Computed values

formula & space group & case & theory & remark & V/N [A^3/atom] & measured \\
\hline
Mg$_{3}$CuNi$_{2}$In$_{3}$ & P-62m & - & optB88-vdW & - & 17.4 & - \\
Ca$_{3}$SnPb$_{2}$Te$_{6}$ & C2/m & - & HSE & - & 33.2 & - \\
γ-indium monoselenide & - & (0001) biaxial strain, ε = +1.2% & r2SCAN+D3(BJ) & - & 30.0 & - \\
YC & Cmcm & - & r2SCAN+SOC & - & 16.2 & - \\
CaMn$_{2}$As$_{2}$ & P-3m1 & (0001) biaxial strain, ε = +2% & GGA-PBEsol & not the ground state & 18.6 & - \\
W4TiN5 & P-6m2 & - & WC & - & 10.0 & - \\
SiSSe & Cmmm & pressurized to 8 GPa & optPBE-vdW & - & 20.3 & - \\
Ta$_{4}$Nb$_{4}$MnFe & Cmmm & - & HSE & - & 16.3 & - \\
CuGaI4 & I-4 & at 2 GPa & HSE & - & 33.7 & CuGaI4 (I-4) at ambient pressure: volume 35.91 Å³/atom (diffraction) \\
TaV$_{2}$Pd$_{9}$ & P-3m1 & - & SevenNet-0 (machine-learned potential) & - & 15.2 & - \\
ordered GaAs$_{0.8}$Sb$_{0.2}$ & Imm2 & - & GFN1-xTB (tight binding) & - & 25.0 & - \\
scandium oxysulfide & P-3m1 & (0001) biaxial strain, ε = +3% & GGA-PBEsol & - & 13.7 & unstrained Sc2O2S (P63/mmc): volume 13.43 Å³/atom (diffraction) \\
SnGeSi6 & R3 & - & PET-OMat-S (machine-learned potential) & - & 20.3 & - \\
BaGe$_{2}$O$_{3}$ & Imma & - & r²SCAN & - & 18.7 & - \\
Sc$_{4}$GeSe$_{2}$Te & P2/m & - & optPBE-vdW & - & 22.3 & - \\
Te$_{2}$As$_{2}$Se & R-3m & - & r2SCAN+D3(BJ) & - & 26.4 & - \\
ordered CuAlTeSe$_{0.5}$S$_{0.5}$ & P1 & - & LDA & - & 22.5 & - \\
YCuMnGe$_{2}$ & I-4m2 & - & r²SCAN & - & 17.4 & - \\
ordered HgS$_{0.75}$Te$_{0.25}$ & Pmn2$_{1}$ & - & Stillinger-Weber (force field) & - & 27.0 & - \\
CsHg2GaSe4 & I222 & - & GGA-PBEsol & - & 31.4 & - \\
MnTiF6 & Fm-3m & -1% uniaxial strain along [111] & r²SCAN & - & 15.5 & - \\
ordered Cd$_{0.8}$Hg$_{0.2}$S$_{0.8}$Te$_{0.2}$ & Imm2 & (001) biaxial strain, ε = +1% & r²SCAN & - & 27.4 & - \\
BaCu2GeS3Se & P1 & -2% biaxial strain in the (100) plane & PET-OMat-S (machine-learned potential) & doubtful: the cells may differ in a second way, such as a distortion that only some of them made, so their differences needn't come from the stated change & 23.4 & - \\
silica & P2$_{1}$ & pressurized to 16 GPa & PET-OMat-S (machine-learned potential) & - & 11.1 & SiO2 (P3121) at ambient pressure: volume 12.58 Å³/atom (diffraction) \\
Ga2AsBi & I-42d & - & HSE & - & 27.1 & - \\
Mg$_{2}$PtPd & I4/mmm & - & GGA-PBEsol & - & 15.4 & - \\
ordered In$_{0.25}$Al$_{0.75}$P$_{0.25}$As$_{0.75}$ & Pmm2 & pressurized to 2 GPa & r²SCAN & - & 22.9 & - \\
CsGaSbH & P3m1 & - & LAK & - & 30.2 & - \\
BaSrCuO$_{2}$Se & I4/mmm & - & GGA-PBEsol & - & 18.5 & - \\
V$_{2}$MoCu & P4/mmm & - & HSE12s & - & 13.4 & - \\
IrRh3 & Pmmm & - & r²SCAN & - & 13.8 & - \\
Rb$_{2}$KTeH & P4/mmm & - & GGA-PBEsol & - & 32.5 & - \\